rev-vdW-DF2 run on Na₂HgO₂ [I4/mmm], pressure: 5 GPa finished: volume = 14 Å³/atom [experimental value: Na2HgO2 (I4/mmm) at ambient pressure: volume 15.49 Å³/atom (diffraction)]
GGA-PBEsol run on rock-salt sodium fluoride [Fm3̄m] finished: volume = 12 Å³/atom [experimental value: volume 12.49 Å³/atom (341 K, diffraction)]
EAM (force field) run on titanium monoaluminide (TiAl) [P6̄m2], periodic 3/3 multilayer finished: volume = 18 Å³/atom
PET-OMat-S (machine-learned potential) run on Hf₂Ni [I4/mcm] finished: volume = 18 Å³/atom [experimental value: volume 17.95 Å³/atom (diffraction)]
DFT-LDA run on B1 lead(II) selenide finished: volume = 28 Å³/atom [experimental value: volume 28.45 Å³/atom (120 K, diffraction)]
GGA-PBEsol run on Na₂LiF₃ [Immm] finished: volume = 11 Å³/atom
GGA-PBEsol run on ScY2AlN4 [Cmmm] finished: volume = 12 Å³/atom
GGA-PBEsol run on CaZn₂P₂ [P3̄m1], uniaxial [0001] strain of -2% finished: volume = 18 Å³/atom [experimental value: unstrained CaZn2P2 (P-3m1): volume 19.31 Å³/atom (diffraction)]
PBEsol+D3 run on GeSSe [P3m1], uniaxial [0001] strain of -0.5% finished: volume = 20 Å³/atom
GGA-PBEsol run on cubic barium difluoride, pressure: 6 GPa finished: volume = 18 Å³/atom [experimental value: BaF2 (Fm-3m) at ambient pressure: volume 19.86 Å³/atom (diffraction)]
GGA-PBEsol run on ordered Ga₀.₅Al₀.₅N [R3m], uniaxial [11̄00] strain of +0.5% finished: volume = 11 Å³/atom
GGA-PBE run on Ca3Sb2 [P-3m1] (remark: doubtful: it relaxed to a cell whose proportions differ from the given one's by over 8%) finished: volume = 34 Å³/atom
PET-MAD-S 1.6 (machine-learned potential) run on PdAuSnSb [P3m1] finished: volume = 22 Å³/atom
GGA-PBEsol run on aluminium antimonide (AlSb), pressure: 4 GPa finished: volume = 28 Å³/atom [experimental value: AlSb (F-43m) at ambient pressure: volume 28.86 Å³/atom (diffraction)]
SCAN run on nitratine (nitrate of soda) finished: volume = 12 Å³/atom [experimental value: volume 12.69 Å³/atom (diffraction)]
r²SCAN run on LiAg7 [Fm-3m] finished: volume = 17 Å³/atom
PET-OMat-S (machine-learned potential) run on antifluorite dimagnesium silicide, uniaxial [001] strain of +3% finished: volume = 22 Å³/atom [experimental value: unstrained Mg2Si (Fm-3m): volume 21.22 Å³/atom (diffraction)]
GGA-PBEsol run on KI [Fm-3m] finished: volume = 43 Å³/atom [experimental value: volume 44.09 Å³/atom (diffraction)]
GGA-PBEsol run on BeZnS₂ [P4̄m2], uniaxial [100] strain of -1.2% finished: volume = 16 Å³/atom
GGA-PBEsol run on ordered Zr₀.₂₅Hf₀.₇₅N [Pm3̄m] finished: volume = 12 Å³/atom
GGA-PBE run on B2 IrAl [Pm3̄m] finished: volume = 14 Å³/atom
rSCAN run on Y₂AlN₃ [P3̄m1] finished: volume = 12 Å³/atom
GGA-PBEsol run on GaAl₂PN₂ [P3m1] finished: volume = 14 Å³/atom
r²SCAN run on Ag2PtCl6 [Fm-3m] finished: volume = 23 Å³/atom
PET-OMat-S (machine-learned potential) run on Nb₂Mo₃ [R3̄m] finished: volume = 17 Å³/atom
PET-OMat-S+D3(BJ) (machine-learned potential) run on lanthanum sulfobromide (LaSBr) [P4/nmm] finished: volume = 25 Å³/atom
r²SCAN run on InGaAlP₃ [P3m1] finished: volume = 22 Å³/atom
optB88-vdW run on aluminium diboride (AlB₂) [P6/mmm] finished: volume = 9 Å³/atom
PET-OMAD-S (machine-learned potential) run on NaCl-type caesium fluoride, pressure: 2 GPa finished: volume = 25 Å³/atom [experimental value: CsF (Fm-3m) at ambient pressure: volume 27.11 Å³/atom (diffraction)]
DFT-LDA run on rhodium aluminide (RhAl) [P6₃/mmc] finished: volume = 14 Å³/atom
PET-OMAD-S (machine-learned potential) run on NbVN2 [P-6m2] finished: volume = 10 Å³/atom
rigid-ion Morse (force field) run on geikielite (magnesium metatitanate) [R3̄], pressure: 5 GPa finished: volume = 10 Å³/atom [experimental value: MgTiO3 (R-3) at ambient pressure: volume 10.25 Å³/atom (diffraction)]